Computed values

half-Heusler SnAuSc [F-43m, no. 216] | SCAN | mean atomic volume: 22.0 Å3/atom [experiment: volume = 22.04 Å³/atom (diffraction)]
NiCoGe2 [Pmn21, no. 31] | PBEsol | a-axis length: 3.336 angstrom | lattice parameter b: 5.274 angstrom | unit-cell parameter c: 5.861 angstrom | mass density: 8.467 g/cm3 | ⟨dNN⟩: 2.312 angstrom
fluorite-type In2Pt, at 3 GPa | PBEsol | a-axis length: 6.319 angstrom | mass density: 11.18 g/cm3 | ⟨dNN⟩: 2.736 angstrom | smallest first-neighbour distance of indium: 2.736 angstrom | maximum first-shell In–neighbour separation r_max: 2.736 angstrom | volume strain εV: -2.523 % [experiment: In2Pt (cubic, Fm-3m) at ambient pressure: a = 6.366 Å; In2Pt (damiaoite, Fm-3m) at ambient pressure: density = 10.94 g/cm³]
ZnHg4CdSe6 [Cm, no. 8] | HSE03 | theoretical band-gap energy: 0.31 eV